| Compound | Symmetry | System | Theory | Remark | Result | measured |
|---|---|---|---|---|---|---|
| trigonal CaCr2As2 | P-3m1, #164 | - | rev-vdW-DF2 | not the ground state | calculated band gap 0.00 eV | - |
| Ga2PAs | R-3m | - | AM05 | doubtful: it includes the strain energy of another functional's geometry | ΔEf -0.22 eV atom⁻¹ | - |
| rhombohedral TiNb5N6 | R32, #155 | - | r²SCAN | - | 300 K lattice-scattering resistivity in the basal plane 27.00 micro-ohm cm; phonon-limited resistivity along the c axis at 300 K 41.84 micro-ohm cm; electron-phonon mass enhancement parameter λ 0.235; electron mean free path at 300 K 6.820 nm | - |
| monoclinic RbHI2 | C2/c, #15 | in the unit cell of CsHI2 | LAK | - | calculated band gap 3.95 eV | - |
| tetragonal ordered W0.5Mo0.5Si1.75Ge0.25 | I4mm, #107 | P = 1.5 GPa | HSE | - | calculated band gap 0.00 eV | - |
| orthorhombic BeSiN2 | Pna21 | - | DFT-LDA | - | volume 8.2 Å³/atom | volume = 8.36 Å³/atom (diffraction) |
| orthorhombic Ge3Pb3C2 | Pmm2, #25 | - | HISS | - | volume 21.1 Å³/atom | - |
| monoclinic ZnPt2Si2 | C2/m, #12 | - | GGA-PBEsol | - | near-Fermi-level density of states (DOS, window half-width ≈ 0.4 eV) 0.270 states/eV per atom | - |
| rhombohedral KAlSbH | R3m, #160 | - | r²SCAN | - | ΔEf -0.45 eV atom⁻¹ | - |
| tetragonal Cs2CoCl4F2 | I4/mmm, #139 | - | HSE | doubtful: the cell isn't fully relaxed | largest single-site spin moment (m_max) 0.209 μB; ΔH_mix relative to Cs2CoF6 (Fm-3m) and Cs2CoCl6 (Fm-3m) 34.06 meV/atom | - |
| orthorhombic TaRuIrCu | Pmmm, #47 | - | r²SCAN | - | bulk resistivity at room temperature 25.5 micro-ohm cm | - |
| PtSe6Br2 | P-1 | - | optB88-vdW | - | me* 0.82 mₑ | - |
| rhombohedral BiInSe3 | R3m, #160 | - | TASK | - | calculated Eg (direct) 1.643 eV | - |
| cubic CrAg3S4 | P-43m, #215 | - | r²SCAN | - | volume 27.2 Å³/atom | - |
| tetragonal WRuCu2 | I4/mmm, #139 | - | MACE-MPA-0 (machine-learned potential) | - | G_VRH 75.01 GPa; Hill-averaged Young's modulus 203.6 GPa; elastic stiffness c11 334.3 GPa; elastic stiffness c12 286.3 GPa; elastic stiffness c13 171.3 GPa; elastic stiffness c33 273.7 GPa | - |
| rhombohedral BaIrNiCu | R3m, #160 | - | GGA-PBEsol | - | near-Fermi-level density of states (DOS, window half-width ≈ 0.2 eV) 0.698 states/eV per atom; Fermi-surface average of vF 2.414 10⁵ m/s; G_VRH 32.92 GPa; Hill-averaged Young's modulus 87.96 GPa; elastic stiffness c11 223.6 GPa; elastic stiffness c12 93.56 GPa | - |